Simulation summary

Calculations on TiZr2O6 (Immm) (under 6 GPa pressure) with r²SCANh yield a calculated electronic band gap of 3.0 eV.
With DFT (r2SCAN), we obtain for AuCuZn2 (Fm-3m) (keeping the AuAgZn2 lattice) a calculated electronic band gap of 0.0 eV.
Calculations on Cs2Pb2ClBr5 (Fmm2) (biaxial ε∥ = -0.8%, (010) plane) with DFT (PBEsol) yield a calculated electronic band gap of 1.6 eV.
Calculations on KI3 (I4/mmm) with vdW-DF yield a calculated electronic band gap of 0.0 eV.
Calculations on InGa2AlS6 (R3) with HSE06@PBE yield a calculated electronic band gap of 1.9 eV.
With vdW-DF-cx, we obtain for Ge11Sn (P3m1) a calculated electronic band gap of 0.0 eV.
With HSE06@PBE, we obtain for K2PbCdCl6 (P4/mmm) a calculated electronic band gap of 1.7 eV.
With GFN1-xTB (tight binding), we obtain for Ge3Si7 (Imm2) (biaxial ε∥ = +0.8%, (001) plane) a calculated electronic band gap of 0.3 eV. When Si0.7Ge0.3 (alloy, amorphous) is measured, the optical gap is 1.5 eV (film, hydrogenated (a-SiGe:H), Tauc plot).
Calculations on InVP2Cl2 (P-6m2) with DFT (LDA) yield a calculated electronic band gap of 0.0 eV.
With HSE06@PBE, we obtain for Sn3Ge3SeS2Te3 (Cm) a calculated electronic band gap of 0.8 eV.
With DFT (LDA), we obtain for Sn2OF2 (C2/m) (biaxial ε∥ = -1%, (001) plane) (remark: doubtful: the k-points may have missed a band edge, or a crossing of bands) a calculated electronic band gap of 2.2 eV.
With GW (G0W0@PBE), we obtain for MgZnO2 (P3m1) a calculated electronic band gap of 3.6 eV. Measurements on MgZnO2 (alloy, P63mc) find a band gap of 4.5 eV (film).
With HSE06@PBE, we obtain for Mg7PbSe6Te2 (Amm2) a calculated electronic band gap of 2.4 eV.
With AM05, we obtain for TaNb3P4 (Pmm2) a calculated electronic band gap of 0.0 eV.
With DFT (PBEsol), we obtain for HfZr2CrF12 (R-3m) a calculated electronic band gap of 0.0 eV.
Calculations on WSnS4 (Cmmm) with DFT (PBEsol) yield a calculated electronic band gap of 0.0 eV.
Calculations on PbSrZr2O6 (Amm2) with r²SCAN+rVV10 yield a calculated electronic band gap of 3.9 eV.
Calculations on NaAgPdH4 (I-4m2) with DFT (PBE) (remark: doubtful: the gap is so narrow that the bands may be crossed or inverted) yield a calculated electronic band gap of 0.1 eV.
Calculations on zirconium nitride fluoride (F-43m) with GW (G0W0@LDA) yield a calculated electronic band gap of 4.6 eV.
With hybrid DFT (HSE06), we obtain for rhombohedral bismuth ferrite a calculated electronic band gap of 3.3 eV.
With DFT (r2SCAN), we obtain for ScAlGa6O12 (P1) a calculated electronic band gap of 3.1 eV.
Calculations on PbBe4SSe4 (Imm2) (keeping the CdBe4SSe4 lattice) with r²SCANh yield a calculated electronic band gap of 1.1 eV.
Calculations on CdZnSeS (Pmm2) (biaxial ε∥ = -2%, (001) plane) with PBE0+D4 yield a calculated electronic band gap of 2.5 eV. In experiments on Cd0.5Zn0.5S0.5Se0.5 (wurtzite, P63mc), the band gap is 2.45 eV (film, 300 K, optical transmission).
With WC, we obtain for CsCuI3 (P63/mmc) a calculated electronic band gap of 0.0 eV.